Computed values

DFT-PBEsol run on Al2SSe2 [Cc], +2% biaxial strain in the (010) plane finished: V/N = 24 Å3/atom
DFT-PBEsol run on SrAgGe3 [I4mm] finished: V/N = 21 Å3/atom
DFT-HSE06 run on CaCuAl6 [P4/mmm] finished: V/N = 19 Å3/atom
DFT-r2SCAN run on Cu2NiAl3 [P4/mmm] finished: V/N = 12 Å3/atom
r2SCAN+rVV10 run on WNiCu2 [P4mm] finished: V/N = 12 Å3/atom
BLYP run on NaIrF6 [R-3] finished: V/N = 15 Å3/atom
DFT-r2SCAN run on AgBiO2 [C2/m] finished: V/N = 18 Å3/atom
DFT-PBEsol run on B1 PbSe finished: V/N = 28 Å3/atom [lab value: volume = 28.71 Å³/atom (diffraction)]
DFT-r2SCAN run on Li5AlO4 [P2/m] finished: V/N = 8 Å3/atom [lab value: Li5AlO4 (Pmmn): volume = 9.36 Å³/atom (diffraction)]
DFT-PBEsol run on Ag2SiSe3 [P21/c], -2.4% uniaxial strain along [010] finished: V/N = 23 Å3/atom
SCAN+rVV10 run on MgCdSe2 [P1] finished: V/N = 26 Å3/atom
BEEF-vdW run on TeAsBr [P3m1] finished: V/N = 32 Å3/atom
DFT-PBEsol run on gurimite (Ba3V2O8), at 4 GPa finished: V/N = 15 Å3/atom [lab value: Ba3V2O8 (R-3m) at ambient pressure: volume = 15.88 Å³/atom (diffraction)]
PET-MAD-S 1.6 (machine-learned potential) run on MgAuZn [Pm] finished: V/N = 17 Å3/atom
DFT-HSE06 run on SrIrZn2 [Cm] finished: V/N = 23 Å3/atom
vdW-DF3-opt1 run on HfIr [Pmma] finished: V/N = 17 Å3/atom